Simulation summary

crystal; symmetry; system; functional; calculated lowest direct band-gap energy E_dir [eV]; observed
Ga3AlN4; P-43m; +1.6% biaxial strain in the (001) plane; DD-r2SCANH; 3.873; Ga3AlN4 (alloy, P63mc): band gap = 3.95 eV (film, 106 nm, 300 K, spectroscopic ellipsometry)
orthorhombic CLiNO; Cmcm; -; evGW0@PBEsol; 8.284; -
BeCd4Se3Te2; Imm2; at 1 GPa; HSE06 hybrid DFT; 1.430; -
RbCdYBr5Cl; P1; +1% uniaxial strain along [001]; DD-PBE0; 6.189; -